| Compound | Symmetry | Case | Functional | Remark | Top optical phonon [cm-1] | measured |
|---|---|---|---|---|---|---|
| HgZnSSe | P3m1 | - | PBEsol | without LO-TO splitting | 311 | - |
| GaAl2P2As | Cm | - | SevenNet-l3i5 (machine-learned potential) | without LO-TO splitting | 405 | - |
| 4H-Ge | P63/mmc | +2% biaxial strain in the (0001) plane | PBEsol | without LO-TO splitting | 276 | unstrained Ge (diamond cubic, Fd-3m): highest zone-centre phonon 300.5 cm⁻¹ (300 K, micro-Raman spectroscopy) |
| Li₂PdI₆ | I4/mmm | - | PBE | without LO-TO splitting | 204 | - |
| MgCd₂STe₂ | Imm2 | - | LDA | without LO-TO splitting | 337 | - |
| B2 TiZn | - | - | WC | without LO-TO splitting | 230 | - |
| Zr₃Ni₃Sb₄ | I4̄3d | at 7.5 GPa | PBEsol | without LO-TO splitting | 304 | - |
| Ru₂PdNiSi₄ | Pm | - | SevenNet-0 (machine-learned potential) | without LO-TO splitting | 360 | - |